formula, space group, case, functional, remark, result, measured
Ti2SnGeO8, Immm, -, DFT (PBEsol), -, static εr 115.6, -
GeSi2O6, C2, "Bi substituting for Ge, 1 in 4", DFT (PBEsol), -, energy of substitution 3.70 eV, -
thortveitite (scandium disilicate), -, "(110) face, 10.3 Å thin film", DFT (PBE), -, ionisation energy 7.18 eV, -
Ir₅Ru, C2/m, "(010) face, 8.1 Å thin film", DFT (r2SCAN), doubtful, "near-Fermi-level density of states (DOS, window half-width ≈ 0.2 eV) 1.099 states/eV per atom", -
Bi3SbTe6, Cm, "sheet, 2 layers", hybrid DFT (HSE06), -, electron affinity χ 4.34 eV, -
In₄Te₂SeS, P3m1, "P_S, 1-in-4 replacement", vdW-DF-C09, doubtful, net magnetic moment of the simulation cell (spin only) 0.401 Bohr magnetons; maximum atom-resolved spin moment 0.084 Bohr magnetons, -
zinc-blende gallium arsenide, F4̄3m, "Hᵢ⁰, calculated in a cell of 32 atoms", hybrid DFT (HSE06), -, calculated HOMO-LUMO gap 0.000 eV, -
nickel diarsenide, -, "film with its surfaces parallel to the (111) planes, ca. 10 Å thick", DFT (LDA), -, calculated band gap Eg 0.00 eV, -
AlGa₂InO₆, R3, -, DFT (PBE), -, atomic volume 10.5 Å³ per atom, -
PtTiSi₂, Pm, "Pt_Ti⁰ (site 2 of 4), calculated in a cell of 32 atoms", DFT (PBE), -, "near-Fermi-level density of states (DOS, window half-width ≈ 0.4 eV) 0.543 states/eV per atom", -
Th3Au4, R-3, "neutral Au interstitial, 28-atom cell, Au-rich", r2SCAN+D3(BJ)-ATM, doubtful: it includes the strain energy of another functional's geometry, energy of formation 0.79 eV, -
MoWO₆, P4cc, "Nb_Mo, 1-in-4 replacement", DFT (PBEsol), -, unit-cell parameter a 5.327 angstrom; lattice constant c 7.939 angstrom; average distance from the dopant site to its 5 nearest neighbors 1.918 angstrom, -
1T-tin disulfide, -, "isolated sheet, 3 layers thick", r2SCAN+D3(BJ), -, electron affinity χ 5.14 eV, "SnS2 (P-3m1): electron affinity = 4.16 eV (single crystal, 300 K, slight surface contamination, possible band bending, XPS and IPES)"
Sn₂GeSi, Cm, -, DFT (PBE), -, calculated band gap Eg 0.00 eV, -
LiSbTe₂, P3̄m1, "V_Te⁰, calculated in a cell of 36 atoms", DFT (PBEsol), -, average outward relaxation of the first-neighbor shell around the defect -0.039 angstrom; maximum atomic displacement in the host lattice 0.255 angstrom, -
AlVLi₂O₄, Pmmn, "(100) face, 4.0 Å thin film", r2SCAN+D3(BJ), doubtful: it includes the strain energy of another functional's geometry, surface energy γ 0.91 J/m², -
MgCaH₄, P2₁/m, "V_Ca⁰, calculated in a cell of 24 atoms", PBE0@PBE, -, calculated largest gap near EF 4.024 eV; calculated HOMO-LUMO gap 4.024 eV, -
NiFe, Pm3̄m, -, DFT (PBEsol), -, total magnetic moment per atom 1.71 Bohr magnetons per atom, "NiFe (alloy, Fm-3m): saturation moment per atom = 1.64 μB (magnetic induction)"
zinc-blende silicon carbide, -, "(110) face, H-capped slab of thickness 9.2 Å", DFT (PBE), -, ionisation energy 5.11 eV, -
In2Ga4P2Sb3As, P1, -, DFT (r2SCAN), -, formation energy -0.32 eV/atom, -
CdI2-type vanadium ditelluride, -, -, hybrid DFT (HSE06), -, calculated band gap Eg 0.00 eV, -
Al3V3N8, P-6, "neutral Al-on-V antisite, 28-atom cell, from the pure elements", DFT (PBEsol), doubtful: a reported test of magnetic order or of stability may not show what is said of it, energy of formation 0.49 eV, -
NiCo₃, P4/mmm, -, MACE-MPA-0 (machine-learned potential), -, atomic volume 10.9 Å³ per atom, -
Al₂InP₂As, P3m1, "(112̄0) face, 4.0 Å thin film", DFT (r2SCAN), -, electron affinity χ 3.63 eV, -